{"compound": "CaCdOS", "space_group": "P6_3mc, hexagonal", "method": "SCAN", "effective mass of electrons [m₀]": 0.28}
{"compound": "Cd3BeSSe3", "space_group": "P3m1, trigonal", "method": "DFT (PBEsol)", "effective mass of electrons [m₀]": 0.10}
{"compound": "anti-La2O3-type Mg3N2", "system": "+1.5% biaxial strain in the (11-20) plane", "method": "DFT (r2SCAN)", "effective mass of electrons [m₀]": 0.20}
{"compound": "C2H12N12O4", "space_group": "C2/c, monoclinic", "system": "at 4 GPa", "method": "r²SCAN+D3(BJ)", "effective mass of electrons [m₀]": 7.60}
{"compound": "CClN", "space_group": "R3m, rhombohedral", "method": "rVV10", "effective mass of electrons [m₀]": 1.00}
{"compound": "WMo2Se6", "space_group": "P-6m2, hexagonal", "system": "+1.5% biaxial strain in the (0001) plane", "method": "DFT (r2SCAN)", "effective mass of electrons [m₀]": 0.72}
{"compound": "lithium niobate-type MgTiO3", "system": "-2% biaxial strain in the (0001) plane", "method": "HLE16", "remark": "doubtful", "effective mass of electrons [m₀]": 2.20}
{"compound": "Al4GeO4", "space_group": "Cmc2_1, orthorhombic", "method": "TASK", "effective mass of electrons [m₀]": 0.37}
{"compound": "C4H4GaI3N2", "space_group": "P-1, triclinic", "system": "-1.2% biaxial strain in the (010) plane", "method": "r²SCAN+D3(BJ)", "effective mass of electrons [m₀]": 4.84}
{"compound": "RbCl2", "space_group": "I4/mmm", "system": "+3% biaxial strain in the (110) plane", "method": "HISS", "effective mass of electrons [m₀]": 1.41}
{"compound": "Be2Zn3Se5", "space_group": "R3m, rhombohedral", "method": "mTASK", "effective mass of electrons [m₀]": 0.22}
{"compound": "C3Se8", "space_group": "P-1, triclinic", "method": "rVV10", "effective mass of electrons [m₀]": 1.48}
{"compound": "Rb5CuAs2", "space_group": "R-3m, rhombohedral", "method": "DFT (PBEsol)", "effective mass of electrons [m₀]": 0.19}
{"compound": "C6H4FNO2", "space_group": "P1", "system": "at 2 GPa", "method": "DFT-LDA", "effective mass of electrons [m₀]": 1.84}
{"compound": "hexagonal CdSe", "system": "-1.2% uniaxial strain along [1-100]", "expt.": "unstrained CdSe (P63mc): electron mass 0.13 m_e (mean value)", "method": "mBJ", "effective mass of electrons [m₀]": 0.17}
{"compound": "HfO3", "space_group": "Cmcm, orthorhombic", "system": "+0.5% biaxial strain in the (010) plane", "method": "MS0", "effective mass of electrons [m₀]": 0.94}
{"compound": "BeMg3S4", "space_group": "I-42m", "system": "on the lattice of BeCd3S4", "method": "GLLB-SC", "effective mass of electrons [m₀]": 0.30}
{"compound": "C6H6B2F2O4", "space_group": "P-1, triclinic", "method": "HSE06+D3", "effective mass of electrons [m₀]": 1.41}
{"compound": "GaAl2As3", "space_group": "P3m1, trigonal", "system": "on the lattice of GaAl2P3", "method": "WC", "effective mass of electrons [m₀]": 0.30}
{"compound": "LiLa2FeO6", "space_group": "R-3", "system": "-1.5% uniaxial strain along [0001]", "method": "DFT (PBEsol)", "remark": "not the ground state", "effective mass of electrons [m₀]": 1.08}
{"compound": "SrTiO3", "space_group": "I4/m, tetragonal", "system": "+1% biaxial strain in the (001) plane", "expt.": "SrTiO3 (Pm-3m): electron mass 1.5 mₑ (a cyclotron mass, at a low temperature, by quantum oscillations, on electron-doped single crystals)", "method": "DFT (PBEsol)", "remark": "doubtful", "effective mass of electrons [m₀]": 1.85}
{"compound": "MgScAlTe4", "space_group": "I-4, tetragonal", "system": "-1% uniaxial strain along [110]", "method": "GLLB-SC", "effective mass of electrons [m₀]": 0.56}
{"compound": "C4H5BrN2O", "space_group": "P-1, triclinic", "system": "-2% biaxial strain in the (001) plane", "method": "rVV10", "remark": "doubtful", "effective mass of electrons [m₀]": 3.50}
{"compound": "Ge4Sn2SeTe5", "space_group": "P3m1", "method": "hybrid DFT (HSE06)", "effective mass of electrons [m₀]": 0.25}